First-principles data

| Crystal | Space group | Case | measured | Theory | Result |
|---|---|---|---|---|---|
| CuAuSn | I4/mmm | - | - | r2SCAN+rVV10 | heat of formation -0.08 eV atom⁻¹ |
| cubic Zn8Se7S | F-43m, #216 | - | - | r2SCAN+rVV10 | average volume per atom 22.0 Å3/atom |
| monoclinic Ca5Si2N6 | C2/c, #15 | - | - | r2SCANh | magnetic moment 0.00 μB/atom |
| hexagonal Zr-Mn-Fe compound Zr2MnFe3 | P6_3/mmc, #194 | - | - | DFT-r2SCAN | K_0 128 GPa |
| CaMnSi2O6 | C2/c | - | formation enthalpy = -3.0546 eV/atom (clinopyroxene, 298 K) | r2SCAN+U | heat of formation -3.04 eV atom⁻¹ |
| orthorhombic LaYO3 | - | - | - | DFT-HSE06 | theoretical minimum direct energy gap 6.33 eV; theoretical band gap including spin-orbit coupling 6.31 eV |
| monoclinic NaGeTaO5 | C2/c, #15 | - | volume = 12.84 Å³/atom (diffraction) | DFT-r2SCAN | average volume per atom 12.8 Å3/atom |
| Sn2H3CPO3Cl2 | P-1 | - | - | r2SCAN+rVV10 | heat of formation -1.23 eV atom⁻¹ |
| Sr2PdGa | R3m | - | - | r2SCAN+rVV10 | magnetic moment 0.00 μB/atom |
| orthorhombic Ca4AsCl5 | Cmmm, #65 | (010) face | - | DFT-r2SCAN | surface energy 0.21 J m⁻² |
| orthorhombic Mn-Co-Ga compound Mn3Co3Ga2 | Pmmm, #47 | - | - | r2SCAN+DMFT at 600 K with a fixed double counting, paramagnetic | DMFT-calculated electronic gap of the paramagnet 0.0 eV; maximum instantaneous local moment along a single axis (DMFT) 3.40 Bohr magnetons; largest long-lived local moment along one axis in paramagnetic DMFT 3.14 Bohr magnetons |
| CuGaGeS4 | I-4 | - | - | r2SCAN+rVV10 | magnetic moment 0.00 μB/atom |
| orthorhombic PbS (lead sulfide) | Cmcm, #63 | - | - | r2SCAN+rVV10 | magnetic moment 0.00 μB/atom |
| YNi4P2 | P42/mnm | - | - | PBEsol+DMFT at 600 K with a fixed double counting, paramagnetic | DMFT-calculated electronic gap of the paramagnet 0.0 eV; mass enhancement m*/m from DFT+DMFT 1.36; Sommerfeld constant per formula unit calculated within DMFT 13.6 mJ/(mol K²); maximum instantaneous local moment along a single axis (DMFT) 1.01 Bohr magnetons; largest long-lived local moment along one axis in paramagnetic DMFT 0.08 Bohr magnetons |
| SrMnN2 | P21/c | - | - | PBEsol+DMFT at 600 K | magnetic-ion contribution to the states at the poorer edge of the DMFT gap (0 if there is no gap or a wide band sets it) 0.00 %; DMFT average long-lived local moment per Mn atom 1.33 Bohr magnetons |
| AuBe | P213 | - | - | DFT-r2SCAN | K_0 160 GPa |
| Sr2CuTeO6 | I4/m | - | - | r2SCAN+U+rVV10 | density ρ 6.18 g/cc; decomposition energy (negative if stable) -26 meV atom⁻¹ |
| C14 TiZn2 | P6_3/mmc, #194 | - | - | DFT-r2SCAN | site magnetic moment (max.) 1.09 Bohr magnetons; volume magnetization μ_0M 0.36 T; abs((N_↑ − N_↓)/(N_↑ + N_↓)) at E_F 5 %; energy of the lowest non-ferromagnetic order relative to the ferromagnetic state 51 meV per magnetic atom |
| MgZn3S4 | P-43m | (100) surface | - | DFT-r2SCAN | surface energy 0.75 J m⁻² |
| orthorhombic Mn-Fe-Al compound MnFeAl12 | Amm2, #38 | - | - | r2SCAN+DMFT at 600 K with a fixed double counting, paramagnetic | DMFT-calculated electronic gap of the paramagnet 0.0 eV; mass enhancement m*/m from DFT+DMFT 1.13; Sommerfeld constant per formula unit calculated within DMFT 10.1 mJ/(mol K²); maximum instantaneous local moment along a single axis (DMFT) 1.83 Bohr magnetons; largest long-lived local moment along one axis in paramagnetic DMFT 0.18 Bohr magnetons |
| olivine-type Mn2SiS4 | - | - | - | DFT-r2SCAN | site magnetic moment (max.) 4.34 Bohr magnetons; volume magnetization μ_0M 0.00 T; energy of the lowest non-ferromagnetic order relative to the ferromagnetic state -65 meV per magnetic atom |
| monoclinic Ba2O(OH)2 | C2/m, #12 | (310) face | - | DFT-r2SCAN | surface energy 0.44 J m⁻² |
| Rb2KAlO3 | C2/m | - | - | r2SCAN+rVV10 | heat of formation -2.19 eV atom⁻¹ |
| MgAl2SiN4 | I-42m | - | - | diffusion Monte Carlo on cohesion (with LDA's fixed nodes, against r2SCAN) | ΔE_coh (DMC − DFT) 0.00 eV atom⁻¹ |